First-principles data

* trigonal W₂MoCrN₄ (P-3m1), +1.5% uniaxial strain along [11-20]: DFT (r2SCAN) (remark: doubtful) near-Fermi-level density of states (DOS, window half-width ≈ 0.2 eV) 0.427 states/eV per atom
* Li2AgH3 (C2/m): BLYP effective mass of electrons 0.18 mₑ
* wurtzite AlN (P63mc): PBEsol+D3 volume per atom 10.4 A^3/atom [experiment: volume = 10.43 Å³/atom (diffraction)]
* tetragonal MgSO₄ (magnesium sulfate) (I-4): TPSS effective mass of electrons 0.61 mₑ
* tetragonal Ca₂SbF (P4/mmm): RPBE volume per atom 26.2 A^3/atom
* MnFe2Co (Pmmm), -0.75% uniaxial strain along [100]: MEAM (force field) volume per atom 11.6 A^3/atom
* rhombohedral Ge₇Si₃ (R3m), -3% uniaxial strain along [11-20]: GFN1-xTB (tight binding) calculated band gap 0.00 eV
* hexagonal WCrTe₄ (P-6m2), -1.2% biaxial strain in the (0001) plane: rev-vdW-DF2 volume per atom 25.1 A^3/atom
* trigonal AgInSn (P3m1), on the lattice of CuInSn: DFT (PBE) near-Fermi-level density of states (DOS, window half-width ≈ 0.2 eV) 0.351 states/eV per atom, ⟨v_F⟩ 11.07 10⁵ m/s
* rhombohedral MgZnO₂ (R3m), +1.2% biaxial strain in the (0001) plane: DFT (r2SCAN) (remark: without LO-TO splitting) highest optical phonon frequency at Γ 547 1/cm
* cubic BaZrO3 (Pm-3m), -1% biaxial strain in the (110) plane: DFT (PBEsol) E(ε) − E(0) 3.224 meV per atom, mean in-plane stress (negative in compression) -3.353 GPa
* orthorhombic Eu₃MoC₇ (Cmcm): PBE+U maximum site-projected spin moment 6.720 μB
* Ba3Si6N2O12 (P-3), +2% uniaxial strain along [1-100]: DFT (PBE) effective mass of electrons 0.48 mₑ
* corundum-type titanium(III) oxide, +1.5% uniaxial strain along [0001]: DFT (PBEsol) cell length a 5.020 Å, c-axis lattice parameter 14.10 Å, mass per unit volume 4.655 g/cm3, mean nearest-neighbour distance 2.003 Å, minimum first-shell distance around O 2.003 Å, longest O–X distance (X = first-shell neighbor) 2.060 Å [experiment: unstrained Ti2O3 (corundum, R-3c): a = 5.157, c = 13.61 Å (296 K, X-ray diffraction); unstrained Ti2O3 (trigonal, R-3c): density = 4.6 g/cm³]
* hexagonal BN (boron nitride) (P-6m2): rev-vdW-DF2 total energy with respect to the P63/mmc structure -2.37 meV per atom
* rhombohedral YAlO₃ (yttrium orthoaluminate) (R-3c), on the lattice of LaAlO3: DFT (PBE) calculated band gap 5.04 eV